Computed values

Calculations on the (001) surface of KGeTe3 (space group P-1) (19.6 Å film) with HSEsol+SOC yield a computed energy band gap of 0.30 eV. Calculations on a sheet of LiTlCl4 (space group C2/m) (2 layers) with HSE06+D3 yield a computed energy band gap of 3.55 eV. Calculations on Mg5La4Y (space group P4/mmm) with PBEsol yield a computed energy band gap of 0.00 eV. With r2SCAN, we obtain for the (001) AuCu3Al2 surface (space group I41/amd) (23.0 Å slab) a computed energy band gap of 0.00 eV. With HSE06, we obtain for the (110) VNbO4 surface (space group C2/m) (11.0 Å slab) a computed energy band gap of 2.74 eV. Calculations on InGaAl2N3P (space group Cm) with evGW@r²SCAN yield a computed energy band gap of 0.88 eV. With HSE06, we obtain for the (10-10) surface of CsCaI3 (space group R-3c) (7.5 Å film) a computed energy band gap of 4.55 eV. With PBEsol, we obtain for the (010) Rb2Pd3S4 surface (space group Fddd) (8.0 Å slab) a computed energy band gap of 0.00 eV. Calculations on Fe3Co2 (space group I4/mmm) with PBEsol+DMFT yield a computed energy band gap of 0.00 eV. Calculations on the (100) EuCuGa3 surface (space group I4mm) (8.4 Å slab) with HSE06 (remark: not the ground state) yield a computed energy band gap of 0.00 eV. Calculations on a freestanding sheet of Sn3S3Se2Te (space group Cm) (2-layer slab) with HSE06+D3 yield a computed energy band gap of 0.42 eV. With PBEsol, we obtain for a (100)-oriented film of TiCo2Al (roughly 9 angstroms thick, using the ordered phase's crystallographic axes, outermost aluminum atoms replaced by nickel) a computed energy band gap of 0.00 eV. With HSE06, we obtain for a (0001) film of Zr2CuZn6 (about 11 Å thick (on the ordered crystal's own axes), with Hg for the outermost Zn) a computed energy band gap of 0.00 eV. Calculations on the (001) surface of RuAl2 (space group Fddd) (4.4 Å film) with PBEsol+DMFT yield a computed energy band gap of 0.00 eV. Experimentally, bulk RuAl2 (Fddd) has a band gap of 0.3 eV (polycrystal, 95% dense, Arrhenius fit of resistivity above 500 K). Calculations on the (100) Na2Fe2OSe2 surface (space group I4/mmm) (4.0 Å slab) with PBEsol yield a computed energy band gap of 0.00 eV. Calculations on the (110) surface of Heusler TiPd2Al (space group Fm-3m) (19.7 Å film) with HSE06 yield a computed energy band gap of 0.00 eV. Calculations on K2HgCl4 (space group C2/m) with HSEsol yield a computed energy band gap of 3.67 eV. With HISS+SOC, we obtain for LaSi (space group Cmcm) a computed energy band gap of 0.00 eV. In experiments on LaSi (Pnma), the band gap is 0 eV (metallic, no gap). Calculations on the (010) Cd3Zn2Te5 surface (space group Cm) (8.9 Å slab) with HSE06 yield a computed energy band gap of 2.35 eV. When Zn0.40Cd0.60Te (alloy, F-43m) is measured, the band gap is 1.84 eV (film, 4.5 K, exciton photoluminescence plus binding energy). With r²SCAN+SOC, we obtain for the (100) YZnSn2 surface (space group P4/nmm) (4.3 Å slab) a computed energy band gap of 0.00 eV. Calculations on a sheet of USb2O6 (space group C2/m) (2 layers) with HSE06+D3(BJ) yield a computed energy band gap of 3.12 eV. Calculations on CaY2Ag6 (space group P6/mmm) with HSE06 yield a computed energy band gap of 0.00 eV. Calculations on the (010) Cd2ZnS2Te surface (space group Imm2) (6.3 Å slab) with HSE12+SOC yield a computed energy band gap of 2.08 eV. Calculations on Ni10PbSiAs2 (space group I4/mmm) with HSEsol yield a computed energy band gap of 0.00 eV.